Calculated properties

| Crystal | Symmetry | System | Theory | Remark | Result | experiment |
|---|---|---|---|---|---|---|
| TiGeO4 | F-43m | at 6 GPa | GW (G0W0 from PBE) | - | calculated band-gap energy 7.09 eV | - |
| LaRh3Ga2 | P6/mmm | +1% biaxial strain in the (0001) plane | MACE-MPA-0 (machine-learned potential) | - | mean atomic volume 18.1 Å3/atom | - |
| Hf3Zr5N8 | P-6m2 | P-6m2 order with 12% unlike pairs | revTPSS | - | DOS within ~0.4 eV of EF 0.260 states/eV per atom | - |
| HfPtS4 | P2/m | -0.8% uniaxial strain along [001] | DFT (LDA) | - | average electron effective mass 0.43 mₑ | - |
| Pt7Li | Fm-3m | on the lattice of Pt7Cu | GFN1-xTB (tight binding) | - | bulk modulus B0 131 GPa | - |
| ordered Ga0.25Al0.75N | Pm | +2.25% biaxial strain in the (001) plane | SevenNet-0 (machine-learned potential) | - | mean atomic volume 11.2 Å3/atom | - |
| ordered Hf0.5Ti0.5O2 | Pmmm | -1.2% uniaxial strain along [100] | DFT-r2SCAN | - | mean atomic volume 11.4 Å3/atom | - |
| ordered Sn0.875Si0.125 | P3m1 | +0.75% biaxial strain in the (0001) plane | SevenNet-0 (machine-learned potential) | - | ΔE vs. the undeformed cell 0.761 meV/atom; average in-plane stress (tensile positive) 0.468 GPa | - |
| ordered Sb2Se1.5S1.5 | Pmn21 | -1.6% biaxial strain in the (010) plane | PBE+D3(BJ) | - | cell parameter a 3.854 Å; length of lattice vector b 11.68 Å; lattice parameter c 10.96 Å; density ρ 5.523 g/cc; mean nearest-neighbour distance 2.605 Å; smallest first-neighbour distance of selenium 2.645 Å | - |
| ordered Mg0.25Zn0.75O | P3m1 | -1.5% biaxial strain in the (10-10) plane, other dimensions held | SevenNet-0+D3(BJ) (machine-learned potential) | - | ΔE vs. the undeformed cell 5.096 meV/atom; average in-plane stress (tensile positive) -4.633 GPa | - |
| YNbO4 | P-4m2 | - | DFT (LDA) | - | harmonic average of the effective mass of holes over crystal directions 1.322 mₑ | - |
| Rb4PtNiH4 | P4/mmm | - | DFT-PBEsol | - | density ρ 4.540 g/cc; mean nearest-neighbour distance 2.137 Å; cell parameter a 4.195 Å; lattice parameter c 12.46 Å; average distance from the Rb site to the atoms in its nearest-neighbour shell 3.105 Å | - |
| Li4SiGeO6 | Cm | +2.4% uniaxial strain along [001] | rigid-ion Morse (force field) | - | ΔE vs. the undeformed cell 2.120 meV/atom; uniaxial stress (tension positive) 2.716 GPa | - |
| OsRu3B8 | Amm2 | - | DFT (LDA) | - | ΔHf -0.29 eV/atom | - |
| AgCuAl2 | P-6m2 | -0.5% biaxial strain in the (0001) plane | EAM (force field) | doubtful: it relaxed to a cell whose proportions differ from the given one's by over 8% | ΔE vs. the undeformed cell 0.476 meV/atom; average in-plane stress (tensile positive) -0.987 GPa | - |
| Zr2Nb3C2N3 | R3m | +2% biaxial strain in the (11-20) plane | PET-OMat-S (machine-learned potential) | - | mean atomic volume 12.0 Å3/atom | - |
| ordered Ba0.25Ca0.75O | C2/m | -2.25% biaxial strain in the (010) plane, other dimensions held | HSE06@PBE | - | calculated direct gap Eg,dir 4.705 eV | - |
| AlNbO4 | P21/c | - | PW91 | doubtful | average electron effective mass 1.18 mₑ | - |
| Tl6SiGeF14 | Cmmm | at 1.5 GPa | revPBE | - | calculated band-gap energy 3.55 eV | - |
| ReO3-type WO3 | - | - | DFT-PBE | - | density ρ 6.831 g/cc; mean nearest-neighbour distance 1.917 Å; cell parameter a 3.834 Å; shortest interatomic distance involving W 1.917 Å | a = 3.772 Å (powder); WO3 (P21/c): density 7.29 g/cm³ (298 K) |
| NaGdO2 | I41/amd | +3% biaxial strain in the (001) plane, other dimensions held | PET-OMat-S (machine-learned potential) | - | lowest q = 0 optical phonon frequency ν_opt (minus sign if imaginary) 84.60 cm^-1 | - |
| Ti2Sn3S10 | C2/m | +2.25% uniaxial strain along [010] | rev-vdW-DF2 | - | mean atomic volume 22.0 Å3/atom | - |
| B2 RuSc | - | - | DFT-PBEsol | - | density ρ 7.625 g/cc; mean nearest-neighbour distance 2.744 Å; cell parameter a 3.168 Å; mean Sc-site bond distance (CN = 8) 2.744 Å | density 7.4 g/cm³ (B2), a = 3.203 Å (diffraction) |
| PbSiCSn | P3m1 | - | rev-vdW-DF2 | - | DOS within ~0.2 eV of EF 0.302 states/eV per atom | - |
| Ru7Co | P4/mmm | +0.8% uniaxial strain along [001] | DFT-r2SCAN | - | mean atomic volume 13.2 Å3/atom | - |
| Mn2Co3Ni3 | Pmm2 | - | PET-OMat-S (machine-learned potential) | - | VRH shear modulus G 81.52 GPa; VRH Young's modulus 200.9 GPa; Poisson's ratio (Hill) 0.232; polycrystalline longitudinal sound velocity 5.205 km/s; transverse elastic wave velocity in the polycrystal 3.074 km/s; Debye characteristic temperature from elastic data 454.1 K | - |
| RuCuNi | I4mm | - | DFT-PBEsol | - | bulk resistivity × MFP, basal plane 5.237 10⁻¹⁶ Ω m²; c-axis resistivity–mean free path product 8.494 10⁻¹⁶ Ω m² | - |
| Al2InGa3As6 | P31m | +1.6% biaxial strain in the (0001) plane, other dimensions held | DFT-PBEsol | without LO-TO splitting | top zone-centre optical mode 344 cm^-1 | - |
| HfSi | Fm-3m | - | MACE-MPA-0 (machine-learned potential) | - | ΔHf -0.57 eV/atom | HfSi (Pnma): formation enthalpy -34 kcal/mol (298 K, listed as formation energy) |
| hexagonal-diamond Ge | - | - | DFT-PBE | - | lowest q = 0 optical phonon frequency ν_opt (minus sign if imaginary) 52.52 cm^-1 | - |
| In7P4As3 | Cm | - | PBEsol+D3(BJ) | - | harmonic average of the effective mass of holes over crystal directions 0.075 mₑ | - |
| Fe2Co4InSi | R-3m | +3% biaxial strain in the (0001) plane, other dimensions held | MACE-MPA-0 (machine-learned potential) | - | ΔE vs. the undeformed cell 29.28 meV/atom; average in-plane stress (tensile positive) 11.76 GPa | - |